[r²SCANh] BaZnO2 (Pnma): heat of formation = -2.2 eV atom⁻¹
[r2SCAN] YTh₂Mg₃ (P-3m1, No. 164): volume = 28 Å3/atom
[r²SCAN+U] CoBr₂ (Pnnm, No. 58): theoretical bandgap = 2.5 eV [observed: CoBr2 (P-3m1): band gap 3.0 eV (film, 1 layer, scanning tunnelling spectroscopy)]
[r2SCAN] KFeSc₂S₅ (P3m1, No. 156): volume = 21 Å3/atom
[PBE] Tb2NH3 (Pn-3m): volume = 13 Å3/atom
[r²SCAN+rVV10] Bi₇O₅F₁₁ (C2, No. 5): volume = 15 Å3/atom [observed: volume 14.85 Å³/atom (293 K, diffraction)]
[r²SCAN+U] MgCoO3 (P-1): volume = 9 Å3/atom
[r2SCAN] MnCrVS3 (Cc): max. AM spin splitting = 0.34 eV, average altermagnetic spin splitting = 0.069 eV, energy of the lowest non-altermagnetic order relative to the lowest altermagnetic order = 2.7 meV per magnetic atom
[r²SCAN+rVV10] UO₂(OH)₂ (Aea2, No. 41): crystal density = 6.00 g/cm^3, energy above the convex hull of competing phases = 62 meV atom⁻¹, E_coh per atom = 5.41 eV atom⁻¹ [observed: UO2(OH)2 (β, Pbca): density 5.73 g/cm³]
[the RPA on formation and cohesion (on r²SCAN's orbitals)] frankdicksonite (BaF₂): formation energy E_f at the RPA level = -4.13 eV atom⁻¹, E_coh (RPA) = 5.21 eV atom⁻¹ [observed: formation enthalpy -1207.1 kJ/mol (298 K), cohesive energy 5.29 eV per atom (fluorite)]
[r²SCAN+rVV10] SrI₂ (C2/m, No. 12): volume = 56 Å3/atom [observed: SrI2 (Pbca): volume 41.45 Å³/atom (diffraction)]
[r2SCAN] MgTiIrGa (F-43m, No. 216): theoretical bandgap = 1.2 eV